DFT results

rev-vdW-DF2 gives ordered Sn0.5Ge0.5Se in Pmn2_1 an a of 4.033 Å, a unit cell dimension b of 11.28 Å and a lattice constant c of 4.452 Å.

PBE+D3(BJ) predicts that WMoS2Se2 in P3m1 has an a of 3.213 Å and a lattice constant c of 12.44 Å.

DFT (PBEsol) predicts that In2GaAlP4 in Pmm2 has an a of 4.000 Å, a unit cell dimension b of 8.000 Å and a lattice constant c of 5.673 Å.

DFT (LDA) predicts that MgAl2O4 spinel in Fd-3m has an a of 8.023 Å. In experiments on it, a = 8.08 Å (spinel, 299 K, X-ray diffraction).

DFT (PBE) predicts that baddeleyite-type TaNO has an a of 5.004 Å, a unit cell dimension b of 5.062 Å and a lattice constant c of 5.222 Å. In the lab, it shows a = 4.967, b = 5.035, c = 5.183 Å (baddeleyite (monoclinic), 300 K, powder XRD, on the paper's own axes).

DFT (PBEsol) gives RuNi7Si4 in C2/m an a of 11.87 Å, a unit cell dimension b of 3.755 Å, a lattice constant c of 6.920 Å, a theoretical density of 7.888 g/cm3, a mean nearest-neighbor separation of 2.325 Å and a conventional unit-cell parameter β of 121.5 deg.

DFT (PBEsol) predicts that a substitutional oxygen impurity at the nitrogen site in wurtzite BN (1/18 substitution) has an a of 2.548 Å, a lattice constant c of 4.213 Å, a mean distance between the dopant and its 4 nearest neighbours of 1.664 Å and a per-atom volume change ΔV/V0 of 0.608 %.

DFT (r2SCAN) predicts that a substitutional cadmium impurity at the copper site in Pt3CuAl4 in R3 (1/4 substitution) has an a of 6.895 Å, a lattice constant c of 8.467 Å, a mean distance between the dopant and its 7 nearest neighbours of 2.744 Å and a per-atom volume change ΔV/V0 of 1.874 %.

DFT (PBEsol) gives Hf2CN in P-3m1 an a of 3.169 Å, a lattice constant c of 5.459 Å, a theoretical density of 13.39 g/cm3, a mean nearest-neighbor separation of 2.276 Å and a minimum interatomic distance of 2.268 Å.

DFT (PBEsol) gives Ba2CaMoO6 in Fm-3m an a of 8.352 Å, a theoretical density of 5.777 g/cm3, a mean nearest-neighbor separation of 2.159 Å and a minimum interatomic distance of 1.916 Å. As measured, it has a = 8.38 Å.

DFT (PBEsol) predicts that S substituting for P in GaAlNP in P3m1 (1 in 9) has an a of 3.453 Å, a lattice constant c of 5.830 Å, a mean distance between the dopant and its 4 nearest neighbours of 2.329 Å and a per-atom volume change ΔV/V0 of 0.127 %.

DFT (PBE) predicts that a free-standing 2D crystal of ordered GeAs0.5P0.5 has an a of 3.734 Å, a unit cell dimension b of 21.83 Å, a mean nearest-neighbor separation of 2.401 Å, a thickness t measured between outermost atomic centres of 5.040 Å and an avg. distance from Ge to its 4 NNs of 2.447 Å.

DFT (PBEsol) gives ordered Mg3P1.5As0.5 in R-3m an a of 8.585 Å, a lattice constant c of 10.28 Å, a theoretical density of 2.381 g/cm3, a mean nearest-neighbor separation of 2.593 Å and an avg. distance from P to its 6 NNs of 2.593 Å.

DFT (PBEsol) predicts that O substituting for C in Ti2C in I41/amd (1 in 8) has an a of 6.018 Å, a lattice constant c of 8.533 Å, a mean distance between the dopant and its 6 nearest neighbours of 2.085 Å and a per-atom volume change ΔV/V0 of -1.008 %.

DFT (PBEsol) predicts that MnVO4 in Cmmm has an a of 6.310 Å, a unit cell dimension b of 6.374 Å, a lattice constant c of 2.821 Å, a theoretical density of 4.972 g/cm3, a mean nearest-neighbor separation of 1.891 Å and a minimum interatomic distance of 1.885 Å.

DFT (PBEsol) predicts that a substitutional manganese impurity at the titanium site in TiNbSi4 in F222 (1/6 substitution) has an a of 4.737 Å, a unit cell dimension b of 8.243 Å, a lattice constant c of 8.568 Å, a mean distance between the dopant and its 14 nearest neighbours of 2.804 Å and a per-atom volume change ΔV/V0 of -1.099 %.